{"formula": "(111) dicesium uranium hexabromide surface", "sg": "Fm-3m", "case": "6.4 Å thick", "xc": "HISS", "maximum site-projected spin moment [μB]": 1.917}
{"formula": "VPO5", "sg": "P4/nmm", "xc": "PET-OMAD-S+D3(BJ) (machine-learned potential)", "V/N [A^3/atom]": 11.3, "experimental value": "VPO5 (Pnma): volume 11.87 Å³/atom (diffraction)"}
{"formula": "Hf2TaS3Te3", "sg": "Cm", "case": "isolated sheet, thickness of 2 layers", "xc": "HSE06+D3(BJ)", "near-Fermi-level density of states (DOS, window half-width ≈ 0.2 eV) [states/eV per atom]": 0.326}
{"formula": "CaTiO3", "sg": "R-3", "case": "(10-11) surface, 4.4 Å film", "xc": "DFT-r2SCAN", "E_surf [J m-2]": 1.02}
{"formula": "GeSi13", "sg": "P1", "case": "V_Si^0 defect (site 3 of 7), supercell of 42 atoms", "xc": "DFT-HSE06", "theoretical energy separation between the highest filled and lowest empty states [eV]": 0.000}
{"formula": "CdHg2S3", "sg": "Imm2", "case": "(100) surface, 10.4 Å film", "xc": "MACE-MPA-0 (machine-learned potential)", "E_surf [J m-2]": 0.21}
{"formula": "ordered In0.2Ga0.8P0.6As0.4", "sg": "I-4m2", "case": "Se_As defect, 1/6 substitution", "xc": "DFT-PBEsol", "ΔE_sub [eV]": 0.34}
{"formula": "La3Ni2Ge2", "sg": "Immm", "xc": "r2SCAN+rVV10", "formation energy [eV atom⁻¹]": -0.69}
{"formula": "magnesium dicarbide", "sg": "P42/mnm", "case": "Ir_Mg defect, 1/16 substitution", "xc": "DFT-HSE06", "theoretical largest gap near E_F [eV]": 2.675, "theoretical energy separation between the highest filled and lowest empty states [eV]": 2.675, "M_tot per cell [μB]": 1}
{"formula": "6R-tantalum(IV) selenide", "xc": "DFT-r2SCAN", "near-Fermi-level density of states (DOS, window half-width ≈ 0.4 eV) [states/eV per atom]": 0.528}
{"formula": "potassium cuprate(III)", "sg": "Cmcm", "case": "(100) surface, 6.7 Å thick", "xc": "DFT-PBEsol", "electron affinity χ [eV]": 3.79}
{"formula": "potassium hexabromoiridate", "sg": "C2/m", "xc": "TM", "net spin moment [Bohr magnetons per atom]": 0.11}
{"formula": "silver monoxide", "sg": "P42/mmc", "xc": "DFT-PBEsol", "near-Fermi-level density of states (DOS, window half-width ≈ 0.4 eV) [states/eV per atom]": 0.483, "G_VRH [GPa]": 10.58, "VRH Young's modulus [GPa]": 30.85, "elastic stiffness c11 [GPa]": 143.4, "elastic stiffness c12 [GPa]": 87.06, "elastic stiffness c13 [GPa]": 119.9}
{"formula": "ZrIr", "sg": "Cmcm", "xc": "HISS", "theoretical band gap E_g [eV]": 0.00}
{"formula": "GdCuIn", "sg": "P-62m", "xc": "DFT-PBEsol", "formation energy [eV atom⁻¹]": -0.44}
{"formula": "CaSnTeO6", "sg": "P312", "xc": "DFT-r2SCAN", "V/N [A^3/atom]": 13.5}
{"formula": "(11-20) Sc4C2SbTe surface", "sg": "P-6m2", "case": "8.6 Å thick", "xc": "DFT-r2SCAN", "mean NN distance [Å]": 2.375, "film thickness measured between the outermost atomic centers [Å]": 8.819, "minimum atomic pair distance r_min [Å]": 2.130}
{"formula": "ordered Cd0.25Zn0.75Se0.5Te0.5", "sg": "R3m", "case": "V_Se^0 defect (next to 4 Zn), 32-atom supercell, referenced to the pure elements", "xc": "SevenNet-l3i5 (machine-learned potential)", "defect formation enthalpy ΔH_f [eV]": 3.02}
{"formula": "LaPd6In", "sg": "P4/mmm", "case": "Sn substituting for In, 1 in 4", "xc": "DFT-PBEsol", "ΔE_sub [eV]": -0.39}
{"formula": "β-tungsten monoboride", "case": "P_B defect, with 7.14% phosphorus", "xc": "DFT-r2SCAN", "near-Fermi-level density of states (DOS, window half-width ≈ 0.4 eV) [states/eV per atom]": 0.361}
{"formula": "SnSi3C", "sg": "Imm2", "xc": "DFT-r2SCAN", "near-Fermi-level density of states (DOS, window half-width ≈ 0.2 eV) [states/eV per atom]": 0.061}
{"formula": "Mg9Si5", "sg": "P63/m", "case": "In_Mg defect (4-fold site), 1/18 substitution", "xc": "DFT-r2SCAN", "ΔE_sub [eV]": 0.88}
{"formula": "Mg2ScNbO6", "sg": "R3", "case": "Cl substituting for O (site 1 of 2), 1 in 24", "xc": "DFT-HSE06", "theoretical largest gap near E_F [eV]": 3.506, "theoretical energy separation between the highest filled and lowest empty states [eV]": 1.778, "M_tot per cell [μB]": 1, "maximum site-projected spin moment [μB]": 0.497}
{"formula": "ordered TaW0.5Mo0.5P2", "sg": "P-6m2", "case": "H_i^0 defect, supercell of 32 atoms", "xc": "DFT-HSE06", "near-Fermi-level density of states (DOS, window half-width ≈ 0.4 eV) [states/eV per atom]": 0.354}
{"formula": "BaRh2In9", "sg": "P6/mmm", "case": "Cd substituting for In (10-fold site), 1 in 18", "xc": "DFT-r2SCAN", "near-Fermi-level density of states (DOS, window half-width ≈ 0.4 eV) [states/eV per atom]": 0.239}
{"formula": "TaSn2Pt2Se10", "sg": "P-3m1", "case": "Sn_Pt^0 defect, supercell of 45 atoms", "xc": "r2SCAN+D3(BJ)", "mean radial displacement of the defect's first coordination shell (positive outward) [Å]": 0.166, "maximum host-atom displacement [Å]": 0.199}
{"formula": "AuAgCu2", "sg": "Pmmm", "case": "Ag_Cu^0 defect, supercell of 32 atoms", "xc": "r2SCAN+SOC", "near-Fermi-level density of states (DOS, window half-width ≈ 0.4 eV) [states/eV per atom]": 0.264}
{"formula": "Ag5PO4Se", "sg": "P4/nmm", "case": "Si substituting for P, 1 in 4", "xc": "DFT-HSE06", "theoretical largest gap near E_F [eV]": 1.274, "theoretical energy separation between the highest filled and lowest empty states [eV]": 0.000}
{"formula": "Mn2Au3Al", "sg": "P4mm", "case": "Pt_Au defect (next to 4 Al, 1 Au and 5 Mn), 1/12 substitution", "xc": "PET-OMat-S (machine-learned potential)", "ΔE_sub [eV]": -0.98}
{"formula": "cubic tungstic oxide", "xc": "r2SCAN+rVV10", "theoretical largest gap near E_F [eV]": 0.933, "theoretical energy separation between the highest filled and lowest empty states [eV]": 0.933, "experimental value": "WO3 (P21/c): band gap 2.7 eV"}
{"formula": "Lu2Si2O7", "sg": "C2/m", "case": "Cr substituting for Si, 1 in 6", "xc": "DFT-r2SCAN", "theoretical largest gap near E_F [eV]": 2.192, "theoretical energy separation between the highest filled and lowest empty states [eV]": 2.192, "experimental value": "undoped Lu2Si2O7 (C2/m): optical gap 7.15 eV (10 K, exciton peak in synchrotron VUV luminescence excitation)"}
{"formula": "(110) Hf5MoRu4 surface", "sg": "P4/mmm", "case": "4.5 Å thick", "xc": "r2SCAN+D3(BJ)-ATM", "theoretical band gap E_g [eV]": 0.00}